According to DD-RSH-CAM, aluminum tetraoxycarbide (Al₄CO₄) [No. 36] (+1.5% uniaxial strain along [001]) has a calculated E_gap of 6.6 eV.
According to HISS, Cu₂ZnGeTe₂S₂ [No. 42] (remark: doubtful) has a calculated E_gap of 0.8 eV.
According to hybrid DFT (HSE06), lead antimonate (Pb₂Sb₂O₇) [No. 12] has a calculated E_gap of 2.9 eV.
According to DD-r²SCANH, Si₂Se₂SO [No. 5] has a calculated E_gap of 4.4 eV.
At the hybrid DFT (HSE06) level, monoclinic zirconia shows a calculated E_gap of 5.2 eV. Measurements on it find a band gap of 5.5 eV.
According to HISS, wurtzite ZnSe [P63mc] (-1.5% biaxial strain in the (10-10) plane) has a calculated E_gap of 3.0 eV. In experiments on unstrained ZnSe (wurtzite, P63mc), the band gap is 2.8 eV (300 K, direct).
At the DFT-PBEsol level, Tl₂ZrF₆ [No. 164] (at 5 GPa) shows a calculated E_gap of 4.6 eV.
According to HSE12, Mn₂PtGe [No. 123] (-3.6% uniaxial strain along [100], other dimensions held) has a calculated E_gap of 0.0 eV.
According to PBEsol0, Hg₂ZnSeTe₂ [No. 44] (at 6 GPa) has a calculated E_gap of 1.2 eV.
At the hybrid DFT (HSE06) level, SrMgSb [No. 139] (at 2 GPa) shows a calculated E_gap of 0.0 eV.
According to DFT-PBEsol, GaAl₃BAs₅ [No. 160] (+0.75% biaxial strain in the (0001) plane) has a calculated E_gap of 0.2 eV.
According to HISS+SOC, SbSeCl [No. 12] (+3% biaxial strain in the (100) plane, other dimensions held) has a calculated E_gap of 1.7 eV.
According to HSEsol, Y₂Ni₆B [No. 225] has a calculated E_gap of 0.0 eV.
According to evGW0@r²SCAN, KCd2AlSe4 [I-4] (at 2 GPa) has a calculated E_gap of 2.5 eV.
At the DFT (r2SCAN) level, CoPtNi2GeSi [P4mm] shows a calculated E_gap of 0.0 eV.
At the hybrid DFT (HSE06) level, ZrSiC2 [P63mc] (-1.5% biaxial strain in the (0001) plane) shows a calculated E_gap of 1.5 eV.
At the rMS-RPBEl level, PdInNiSn₂ [No. 156] shows a calculated E_gap of 0.0 eV.
At the hybrid DFT (HSE06) level, AgGaSiSe4 [I-4] shows a calculated E_gap of 2.7 eV. As measured, AgGaSiSe4 (orthorhombic) has a band gap of 2.42 eV (100 K).
According to hybrid DFT (HSE06), germanium diselenide (GeSe₂) [No. 205] (remark: doubtful) has a calculated E_gap of 0.4 eV. In the lab, GeSe2 (P21/c) shows a band gap of 2.74 eV (at an unstated temperature).
According to GW (G0W0 from r²SCAN), BaCaAg₂AsP [No. 12] has a calculated E_gap of 0.3 eV.
At the hybrid DFT (HSE06) level, K₂SrMgP₂ [No. 115] shows a calculated E_gap of 1.9 eV.
According to PBE0-1/3, MgPb₃SnS₅ [No. 160] (-3.6% uniaxial strain along [0001], other dimensions held) has a calculated E_gap of 1.4 eV.
At the LAK level, Cs₂VMnF₆ [No. 225] (on the lattice of Rb2VMnF6) shows a calculated E_gap of 2.9 eV.
At the hybrid DFT (HSE06) level, Cs₃Au₃P₂ [No. 166] (+2.25% uniaxial strain along [11-20], other dimensions held) shows a calculated E_gap of 1.7 eV.